Crystal; Space group; Case; Functional; Result; expt.
In2LuLaO6; I-42m; -; SevenNet-l3i5 (machine-learned potential); ΔE_f -2.32 eV atom⁻¹; -
ReO3-type tungsten trioxide; -; +0.75% biaxial strain in the (001) plane; GW (G0W0@PBEsol); theoretical smallest direct gap 2.164 eV; unstrained WO3 (P21/c): smallest direct gap 3.5 eV (direct optical gap, photoelectrochemical)
K2PbCuI6; Fm-3m; -; r2SCAN; "ρ 4.508 g/cm³; average distance from each atom to its closest neighbor 3.097 Å; cell parameter a 11.78 Å; mean bond length between the I site and its 2 nearest neighbours 2.946 Å"; -
NiMn3WZr9; P63/mmc; -; PBE; average volume per atom 19.0 Å3/atom; -
RuGdSr2O6; P21/c; -; PBE+U; "cell parameter a 5.835 Å; b-axis length 5.912 Å; c-axis lattice parameter 10.09 Å; angle β between the conventional lattice vectors a and c 124.8 degrees"; a = 5.798, b = 5.832 Å (powder, X-ray Rietveld refinement, on the paper's own axes)
Ba3Mn2O8 (barium manganate(V)); R-3m; -; PBE; maximum site-projected spin moment 1.721 μ_B; -
ordered GeS0.5Te0.5; Cm; at 6 GPa; r2SCAN; "cell parameter a 7.022 Å; b-axis length 3.918 Å; c-axis lattice parameter 12.82 Å; ρ 5.865 g/cm³; average distance from each atom to its closest neighbor 2.565 Å; shortest S nearest-neighbour distance 2.431 Å"; -
Hf2Ti7; Amm2; +2% uniaxial strain along [100]; PBE; average volume per atom 18.7 Å3/atom; -
ordered PbZr0.5Ti0.5O3; P4mm; -1.2% biaxial strain in the (100) plane; CHGNet 0.3.0 (machine-learned potential); "strain energy E_s 1.822 meV/atom; mean in-plane stress σ_∥ (positive = tensile) -1.696 GPa"; -
ordered In0.5Sc0.25Al0.25N; I-4; on the lattice of In2GaAlN4; PBEsol; average electron effective mass 0.34 mₑ; -
ZrHf2BC2; P3m1; -; PET-OMAD-S (machine-learned potential); ΔE_f -0.79 eV atom⁻¹; -
AlBNP; P3m1; -1% biaxial strain in the (0001) plane; PBEsol; "cell parameter a 3.123 Å; c-axis lattice parameter 5.322 Å; ρ 3.057 g/cm³; average distance from each atom to its closest neighbor 1.758 Å; shortest B nearest-neighbour distance 1.592 Å; maximum distance from B to its first-shell neighbors 1.592 Å"; -